HfMg4SiO8 (space group No. 12), uniaxial strain ε = +2% along [010] / GGA-PBE / V/N 11.0 Å³ per atom
Co3RuSi8 (space group No. 166), at p = 4 GPa / r²SCAN / V/N 12.8 Å³ per atom
PtRh (space group No. 166) / r²SCAN / V/N 14.5 Å³ per atom
ZrTiCN (space group No. 123) / LDA / V/N 10.9 Å³ per atom
TiSe2O6 (space group No. 14), +0.8% equibiaxial strain in (001) / MACE-MPA-0 (machine-learned potential) / V/N 15.3 Å³ per atom [observed: unstrained TiSe2O6 (P21/c): volume = 13.75 Å³/atom (diffraction)]
Ga2InP3 (space group No. 156), +1% equibiaxial strain in (0001) / PBEsol+D3(BJ) / V/N 21.9 Å³ per atom
GaAl2K (space group No. 216) / rVV10 / V/N 22.7 Å³ per atom
NaCsI2 (space group No. 164) / GGA-PBE / V/N 46.2 Å³ per atom
Sb10Se3 (space group No. 166) / vdW-DF-C09 / V/N 29.5 Å³ per atom
Ba2S3 (space group I41md), +1.5% uniaxial strain along [001] / GGA-PBEsol / V/N 27.6 Å³ per atom
TiHfPb2O6 (space group No. 25), +1% equibiaxial strain in (001) / PET-MAD-S 1.6 (machine-learned potential) / V/N 13.7 Å³ per atom
VZn3 (space group Pm-3m) / GGA-PBEsol / V/N 13.3 Å³ per atom [observed: volume = 14.24 Å³/atom (diffraction)]